1. rubidium tellurite in P321, no. 150, ε_biax = +1.5% in the (0001) plane: DFT (PBEsol) lowest zone-center optical phonon frequency (negative if imaginary) 54.99 cm-1
2. Na2ScInBr6 in R3, no. 146: DFT (r2SCAN) (remark: without LO-TO splitting) highest phonon wavenumber at q = 0 (without LO–TO splitting) 231 cm-1
3. Lu6Pb3O2 in I4/mmm, no. 139: DFT (r2SCAN) E_form -1.49 eV per atom
4. PtS in P42/mmc, +2% uniaxial strain along [100]: DFT (r2SCAN) E_strained − E_unstrained 3.793 meV atom⁻¹, σ (uniaxial, tension positive) 3.262 GPa
5. GaAl4AsSb4 in R3m, +3% biaxial strain in the (0001) plane, other dimensions held: DFT (r2SCAN) (remark: without LO-TO splitting) highest phonon wavenumber at q = 0 (without LO–TO splitting) 346 cm-1
6. LaAg5 in F-43m, no. 216: HISS+SOC calculated E_gap 0.00 eV
7. β-indium(II) selenide, +1% strain along [11-20], no Poisson relaxation: rVV10 E_strained − E_unstrained 0.546 meV atom⁻¹, σ (uniaxial, tension positive) 0.571 GPa
8. elemental nitrogen in P63/mmc, no. 194, at 1 GPa: rVV10 (remark: doubtful: two programs disagree under rVV10) mean atomic volume 17.2 Å³/atom
9. HfPdCu4 in F-43m, no. 216: PET-OMat-S (machine-learned potential) longitudinal acoustic velocity (polycrystalline average) 4.563 km s⁻¹, isotropic aggregate VS 2.290 km s⁻¹, Debye temperature from elastic wave velocities 320.2 K
10. fergusonite lanthanum orthoniobate: WC mean atomic volume 13.7 Å³/atom; vs measured: volume = 13.95 Å³/atom (diffraction)
11. SnPbTi2O6 in I4mm: SCAN mean atomic volume 13.2 Å³/atom
12. delafossite ScCuO2 in R-3m, no. 166: r2SCAN+D3(BJ)-ATM static dielectric constant 12.3